First-principles data

At the GFN1-xTB (tight binding) level, Ti4CN3 (C2/m) (+0.8% uniaxial strain along [100]) shows a volume of 9 Å³ per atom.

According to PBEsol, ScInS3 (Cm, #8) has a volume of 21 Å³ per atom.

According to LAK, Sc2LuAlO6 (P-6m2, #187) (under an applied pressure of 6 GPa) has a volume of 12 Å³ per atom.

According to MACE-MPA-0 (machine-learned potential), NbSi3C2Ge2 (P3m1, #156) has a volume of 14 Å³ per atom.

At the MACE-MPA-0 (machine-learned potential) level, MgInAlO4 (Imma, #74) shows a volume of 11 Å³ per atom.

According to LDA, Ge2NI (Pmn21, #31) has a volume of 20 Å³ per atom.

At the rev-vdW-DF2 level, Sc2Ge2Te5 (P-3m1, #164) (uniaxial [11-20] strain of +1%) shows a volume of 29 Å³ per atom.

At the LDA level, anti-rutile dititanium nitride shows a volume of 12 Å³ per atom. Measurements on Ti2N (P42/mnm) find a volume of 12.37 Å³/atom (diffraction).